DFT results

With GGA-PBEsol, we obtain for CoIr$_{2}$Al$_{3}$ (P$\bar{3}$m1, no. 164) a bulk modulus of 228 GPa.
With PET-OMAD-S (machine-learned potential), we obtain for Ti2CSi (P21/m) a bulk modulus of 167 GPa.
Calculations on CoNi$_{2}$Cu$_{3}$ (Pmmm, no. 47) with EAM (force field) yield a bulk modulus of 136 GPa.
With PET-MAD-S 1.6 (machine-learned potential), we obtain for CsCl-type YCu a bulk modulus of 70 GPa. Experiment gives it a bulk modulus of 70.5 GPa (single crystal, from single-crystal elastic constants).
With SevenNet-0+D3(BJ) (machine-learned potential), we obtain for Y$_{2}$TaNbO$_{8}$ (P2, no. 3) a bulk modulus of 143 GPa.
Calculations on HfZrSi$_{2}$C$_{4}$ (Cm, no. 8) with PET-MAD-S 1.6 (machine-learned potential) yield a bulk modulus of 176 GPa.
Calculations on Mg$_{3}$ZnSi$_{4}$N$_{8}$ (P1, no. 1) with MACE-MPA-0 (machine-learned potential) yield a bulk modulus of 170 GPa.
With PET-OMAD-S (machine-learned potential), we obtain for ordered TaAs$_{0.5}$P$_{0.5}$ (Amm2, no. 38) a bulk modulus of 182 GPa.